Crystal; Symmetry; System; Functional; Remark; Average volume per atom [Å³/atom]; expt.
SrNiIrSn2; P4/nmm; -; PET-OMat-S (machine-learned potential); -; 22.2; -
V2GaCl6; C2/m; -; rev-vdW-DF2; -; 23.0; -
Ti2NiZn5; I4/mmm; +1% equibiaxial strain in (110); r2SCAN+rVV10; -; 13.8; -
PtCo3Al4; Im-3m; -; OFR2; -; 12.1; -
Y4GeBiSe2; Imma; -3% biaxial strain in the (001) plane; PBEsol; -; 24.1; -
IrCu3Al6; P3m1; -; PBEsol; -; 14.9; -
Zn3Hg2S4Te; Imm2; -1.6% equibiaxial strain in (001); Stillinger-Weber (force field); -; 23.2; -
Pd3Ge; P63/mmc; -; PBEsol; -; 14.5; -
Ta7VC4; Pm; -; HSEsol; -; 13.1; -
CaTiSeO6; P-31c; -; r2SCAN; -; 12.0; -
MgZr3N; Pm-3m; -; PBEsol; -; 18.0; -
Cr2SnC; R3m; -; MACE-MPA-0 (machine-learned potential); -; 13.0; -
Ga2SSeTe; Cm; -; r2SCAN; -; 26.6; -
TiRe2S4Se2; P3m1; under 4 GPa pressure; rev-vdW-DF2; -; 18.4; -
Sr4CrFeO6; C2/m; +0.8% uniaxial strain along [001]; vdW-DF2; doubtful; 15.6; -
hexagonal ZrO; P-62m; -; mBEEF; -; 12.8; ZrO (Fm-3m): volume 12.33 Å³/atom (diffraction)